LiBiV4O12 in P-1, at 5 GPa | SevenNet-0 (machine-learned potential) | V/N: 11.6 Å^3/atom
monoclinic ordered PbSn2Se1.5Te1.5 in No. 10, -2.4% biaxial strain in the (001) plane | LAK | V/N: 32.0 Å^3/atom
tetragonal Si2GeC in No. 115, +0.8% uniaxial strain along [110] | LDA | V/N: 14.8 Å^3/atom
MnCo4Ni3 in P-4m2, -1.6% biaxial strain in the (100) plane | PET-OMat-S (machine-learned potential) | V/N: 10.9 Å^3/atom
tetragonal ordered Ge0.75Si0.25 in No. 115 | LDA | V/N: 21.6 Å^3/atom
β-Si3N4 in No. 176, -1% biaxial strain in the (10-10) plane | PBE | V/N: 10.5 Å^3/atom [measured: unstrained Si3N4 (P63/m): volume 10.42 Å³/atom (diffraction)]
Ru3IrCo3 in P3m1, -3% uniaxial strain along [0001] | PBE | V/N: 12.6 Å^3/atom
InAlAsSb in R3m, -1.5% uniaxial strain along [0001] | r2SCAN | V/N: 28.7 Å^3/atom